Calculated properties

With r2SCAN, we obtain for PdAuSn8 (C222, No. 21) (-2.25% biaxial strain in the (001) plane) a cell volume per atom of 24 Å³/atom.
Calculations on Zn2InGaO5 (P63/mmc) (+4.5% biaxial strain in the (0001) plane) with HSE06@PBE yield a computed Eg of 2.4 eV. In experiments on unstrained Zn2InGaO5 (P63/mmc), the band gap is 3.16 eV (powder, diffuse reflectance).
Calculations on ordered AlSe0.5S0.5 (Pmn21, No. 31) with HSE06@PBE yield a computed Eg (direct) of 2.478 eV.
Calculations on Hf4Al2CN (P-3m1) with SevenNet-l3i5 (machine-learned potential) yield a B0 of 141 GPa.
Calculations on Ba2HfZrS6 (P-3m1, No. 164) with PET-MAD-S 1.6 (machine-learned potential) yield a cell volume per atom of 26 Å³/atom.
With MACE-MPA-0+D3(BJ) (machine-learned potential), we obtain for BaSrHf2O6 (P4/mmm) a cell volume per atom of 14 Å³/atom.
Calculations on LiBiSe3 (R-3c, No. 167) (on the lattice of LiNbSe3) with PBEsol yield a DOS within ~0.2 eV of EF of 0.856 states/eV per atom.
Calculations on L10 AuCu (+0.5% biaxial strain in the (001) plane) with PBEsol yield a computed Eg of 0.0 eV.
Calculations on CaSc2Sn2 (P4mm, No. 99) with HSE06 (remark: doubtful: the step to a band edge, which was taken from another method's bands, may not hold here) yield a computed Eg (direct) of 0.697 eV.
Calculations on NaLiLa2Hf4O12 (P1) (on the lattice of NaLiLa2Ti4O12) with PBEsol yield a mean nearest-neighbour distance of 2.051 Å and a mean Hf-site bond distance (CN = 6) of 2.015 Å.
Calculations on zinc sulphide (F-43m, No. 216) (on the lattice of ZnSe) with PBEsol yield a mean high-frequency relative permittivity of 6.291, a long-wavelength index of refraction (isotropic average) of 2.508 and a ne − no of 0.000. Experimentally, unstrained ZnS (wurtzite, P63mc) has a size of the birefringence of 0.004 (single crystal, at 1400 nm). Experimentally, unstrained ZnS (zincblende, F-43m) has an electronic permittivity of 5.07. Experimentally, unstrained ZnS (β, F-43m) has a refractive index of 2.3 (300 K).
With rigid-ion Morse (force field), we obtain for LiNbO3-type zinc metastannate (R3c, No. 161) a cell volume per atom of 11 Å³/atom.
With MACE-MPA-0 (machine-learned potential), we obtain for Co2CuNi (Cmmm, No. 65) an arithmetic mean of the Voigt and Reuss shear moduli of 92.87 GPa, a Young's modulus (Voigt–Reuss–Hill average) of 241.3 GPa, a ν (Hill average) of 0.299, a polycrystalline P-wave velocity of 6.035 km/s, a polycrystalline transverse sound velocity of 3.231 km/s and a θD from elastic constants of 480.1 K.
Calculations on GaBP2 (P3m1, No. 156) (+2% biaxial strain in the (0001) plane, other dimensions held) with SevenNet-0 (machine-learned potential) yield a strain energy of 8.377 meV/atom and a mean in-plane stress σ∥ (positive = tensile) of 4.149 GPa.
With r2SCAN, we obtain for ThAl (Cmcm, No. 63) (+2.4% uniaxial strain along [100]) a d_max from Th to its first coordination shell of 3.348 Å and a strain averaged over the two transverse directions of -0.683 %.
Calculations on Pb4SeTe3 (R-3m) (-1.2% biaxial strain in the (0001) plane) with LDA yield a strain energy of 2.002 meV/atom and a mean in-plane stress σ∥ (positive = tensile) of -0.849 GPa.